Computed values

We ran r2SCAN meta-GGA on LiNbO3-type ZnGeO$_{3}$ and found that its static dielectric constant is 18.

We ran r2SCAN meta-GGA on the titanium niobium tungsten nitride TiNb$_{2}$WN$_{4}$ [P3m1, trigonal] and found that its computed band gap is 0.0 eV.

When GaAl2BN4 [I-42m] (at 9 GPa) is calculated with PET-MAD-S 1.6 (machine-learned potential), the volume is 9 Å³/atom.

When Mo2RhAg [Pmmm] is calculated with r2SCAN meta-GGA, the density is 10.96 g/cm³, the mean distance to the nearest neighbour is 2.635 Å, the lattice constant a is 2.718 Å, the lattice constant b is 4.119 Å, the lattice constant c is 5.450 Å and the mean distance from the Ag site to its 12 nearest neighbours is 2.815 Å.

In the lab, unstrained LiO (P63/mmc) shows a volume of 8.47 Å³/atom (diffraction). When the lithium oxide LiO [P4$_{2}$/mnm, tetragonal] (-2% biaxial strain parallel to (001)) is calculated with PET-MAD-S 1.6 (machine-learned potential), the volume is 9 Å³/atom.

When the palladium tin fluoride PdSnF$_{6}$ [R$\bar{3}$m, rhombohedral] (lattice parameters set to PdPbF$_{6}$ values) is calculated with DFT (PBEsol), the computed smallest direct gap is 1.359 eV.

When the cadmium magnesium telluride Cd$_{4}$MgTe$_{5}$ [Imm2, orthorhombic] is calculated with r2SCAN meta-GGA (remark: without LO-TO splitting), the highest zone-center phonon frequency is 250 cm-1.

We ran HSE06+D3 on CClN [Pmmn, orthorhombic] and found that its computed band gap is 7.4 eV.

When In4NPAs2 [P3m1] is calculated with SevenNet-0 (machine-learned potential), the elastic constant C44 is 9.62 GPa, the Poisson's ratio (Hill average) is 0.378, the Vickers hardness (empirical estimate) is 2.075 GPa, the longitudinal speed of sound in a polycrystal is 3.589 km/s, the transverse speed of sound in a polycrystal is 1.592 km/s and the elastic Debye temperature is 182.8 K.

We ran r2SCAN meta-GGA on Mg$_{2}$SeS [P3m1, trigonal] ((1+1) SL) and found that its highest zone-centre vibration of the computed cell is 336.3 cm⁻¹.

We ran HSE06 hybrid DFT on CsCl-type AlRh (-1% biaxial strain parallel to (110)) (remark: without LO-TO splitting) and found that its highest zone-center phonon frequency is 306 cm-1.

When Y2Pt2Au [Immm] is calculated with r2SCAN meta-GGA, the formation energy is -1.2 eV/atom.

When V$_{3}$Ru intermetallic [Fm$\bar{3}$m, cubic] is calculated with PBEsol+DMFT, the largest lasting moment of a d shell in the paramagnet is 0.218 μB, the largest instantaneous moment of a d shell is 1.894 μB and the mass enhancement of the quasiparticles is 1.247.

We ran HSE06 hybrid DFT on Na$_{8}$SF$_{6}$ [R$\bar{3}$, rhombohedral] and found that its computed smallest direct gap is 4.172 eV.

We ran r2SCAN+SOC on Ca$_{4}$Cu$_{3}$AuGa$_{2}$ intermetallic [Cm, monoclinic] (-1% biaxial strain parallel to (001)) and found that its density of states within about 0.2 eV of the Fermi level is 0.451 states/eV per atom, its energy relative to the unstrained cell is 1.603 meV/atom and its mean in-plane stress, positive in tension is -1.275 GPa.

We ran MACE-MPA-0 (machine-learned potential) on RuCuGaAl intermetallic [F$\bar{4}$3m, cubic] and found that its lowest optical phonon at the zone centre (negative if imaginary) is 135.0 cm⁻¹.